Calculated properties

compound & symmetry & case & method & remark & result & lab value \\
\hline
ScSbSe3 & Pnma & - & PBE+D3(BJ) & - & computed lowest direct bandgap 1.046 eV & - \\
InS & - & ultrathin sheet & DFT (LDA) & - & ionization potential 6.54 eV & - \\
orthorhombic Te$_{2}$Ta$_{2}$O$_{9}$ & Fdd2 & - & DFT-r2SCAN & - & computed lowest direct bandgap 3.470 eV & - \\
GeSSe & - & ultrathin sheet & DFT-PBEsol & doubtful & electron work function 5.90 eV & - \\
monoclinic Ge$_{2}$Sn$_{3}$SiN$_{8}$ & Pm & biaxially strained by +0.75% in the (100) plane & DFT-r2SCAN & - & electron effective mass 0.21 m_0 & - \\
tetragonal Mn$_{3}$Co$_{6}$Ga$_{2}$Si & I4/mmm & - & MACE-MPA-0 (machine-learned potential) & - & bulk modulus K 180 GPa & - \\
trigonal MgZn$_{2}$SSe$_{2}$ & P3m1 & - & GW (G₀W₀@PBE) & - & computed bandgap energy 2.72 eV & - \\
trigonal Cu$_{3}$Co$_{2}$Ni & P$\bar{3}$m1 & - & DFT-PBE & doubtful: it includes the strain energy of another functional's geometry & E$_{f}$ 0.25 eV/atom & - \\
MnCo2Pt & Pmm2 & - & DFT-PBE & - & volume 12.8 Å^3/atom & - \\
hexagonal MgY$_{2}$Te$_{4}$ & P$\bar{6}$m2 & biaxially strained by -1% in the (0001) plane & HSE06@PBE & - & computed bandgap energy 1.85 eV & - \\
ZrWN2 & P-6m2 & - & SevenNet-0 (machine-learned potential) & - & volume 10.9 Å^3/atom & - \\
monoclinic YSc$_{2}$In$_{3}$N$_{6}$ & C2 & - & DFT-PBEsol & - & E$_{f}$ -0.90 eV/atom & - \\
monoclinic SrPSe$_{3}$ & P2$_{1}$/c & - & HSE06@PBE & - & computed bandgap energy 3.06 eV & - \\
trigonal Cs$_{2}$Sb$_{2}$Fe$_{2}$O$_{7}$ & P$\bar{3}$m1 & - & PBE+U & - & volume 22.1 Å^3/atom & - \\
Ga2AlN3 & Imm2 & -1% uniaxial strain along [010] & DFT-PBEsol & - & ε(0) 9.7 & - \\
β-Sn3N4 & P63/m & -0.75% uniaxial strain along [0001] & DFT-r2SCAN & - & computed bandgap energy 0.54 eV & unstrained Sn3N4 (γ, spinel, Fd-3m): band gap 1.55 eV \\
hexagonal Al$_{2}$SeS & P6$_{3}$mc & - & PBE+D3(BJ) & - & volume 22.9 Å^3/atom & - \\
rhombohedral La$_{2}$FeGaO$_{6}$ & R$\bar{3}$ & using the La$_{2}$FeAlO$_{6}$ cell parameters & r2SCANh & - & magnetic moment per atom 0.50 μB per atom & - \\
orthorhombic BaLaAl$_{2}$Ge$_{2}$ & Pmm2 & - & DFT-PBE & - & volume 26.0 Å^3/atom & - \\
ZrSnS4 & - & sheet, +2.4% uniaxial strain in its plane, at right angles to a shortest lattice vector, other dimensions held & PET-MAD-S 1.6 (machine-learned potential) & - & lowest zone-centre optic mode frequency (negative when imaginary) 56.08 cm⁻¹ & - \\
rhombohedral BaSnHfZrO$_{6}$ & R3m & - & DFT-PBEsol & - & computed bandgap energy 2.96 eV & - \\
AlN & P-6m2 & - & revPBE+D3(BJ) & - & volume 8.6 Å^3/atom & AlN (P63mc): volume 10.43 Å³/atom (diffraction) \\
monoclinic Cd$_{2}$Mn$_{2}$SeTe$_{3}$ & Cm & biaxially strained by +1.5% in the (001) plane & SevenNet-0+D3(BJ) (machine-learned potential) & - & E$_{strained}$ − E$_{unstrained}$ 1.428 meV/atom; average of the two in-plane principal stresses (tension taken as positive) 0.480 GPa & - \\
Hf2NbO6 & P-3m1 & -3.6% uniaxial strain along [0001] & MACE-MPA-0 (machine-learned potential) & - & volume 10.7 Å^3/atom & - \\
cubic SrRuO3 & Pm-3m & at 2.5 GPa & DFT-PBEsol & - & DOS within ~0.2 eV of E$_{F}$ 0.608 states/eV per atom; spin polarization ratio near the Fermi energy 9.47 %; maximum site-projected spin moment 0.905 μ_B & SrRuO3 (Pnma): ordered moment 1.4 μB (for Ru, at a low temperature, by neutron diffraction, on a powder) \\
IrPtAl2 & P4/mmm & - & MACE-MPA-0 (machine-learned potential) & - & E$_{f}$ -0.94 eV/atom & - \\
rhombohedral ScSbSe$_{2}$Te & R3m & ε_[1$\bar{1}$00] = +0.75%, uniaxial & DFT (LDA) & - & directional harmonic mean hole mass ⟨1/m$_{h}$*⟩⁻¹ 0.403 m_0; E$_{strained}$ − E$_{unstrained}$ 0.331 meV/atom; applied uniaxial stress (σ > 0 for tension) 0.548 GPa & - \\
hexagonal MoP & - & - & optB88-vdW & - & E$_{f}$ -0.63 eV/atom & - \\
tetragonal Cu$_{2}$CdZrSe$_{4}$ & I$\bar{4}$2m & - & SevenNet-l3i5 (machine-learned potential) & - & lowest zone-centre optic mode frequency (negative when imaginary) 33.91 cm⁻¹ & - \\
Hf$_{3}$Zr$_{2}$S$_{10}$ & - & ultrathin sheet & DFT-r2SCAN & - & directional harmonic mean hole mass ⟨1/m$_{h}$*⟩⁻¹ 0.275 m_0 & - \\
tetragonal Ni$_{9}$Al$_{3}$C & P4/mmm & at p = 3 GPa & DFT-PBE & - & length of lattice vector a 3.689 Å; c 10.46 Å; mass density 7.241 g/cm^3; average nearest-neighbour interatomic distance 2.228 Å; smallest first-neighbour distance of aluminum 2.458 Å; first-shell Al bond distance (max.) 2.672 Å & - \\
Mo3SnS8 & P-6m2 & +0.5% biaxial strain in the (0001) plane & rev-vdW-DF2 & - & DOS within ~0.4 eV of E$_{F}$ 0.086 states/eV per atom; E$_{strained}$ − E$_{unstrained}$ 0.549 meV/atom; average of the two in-plane principal stresses (tension taken as positive) 1.178 GPa & - \\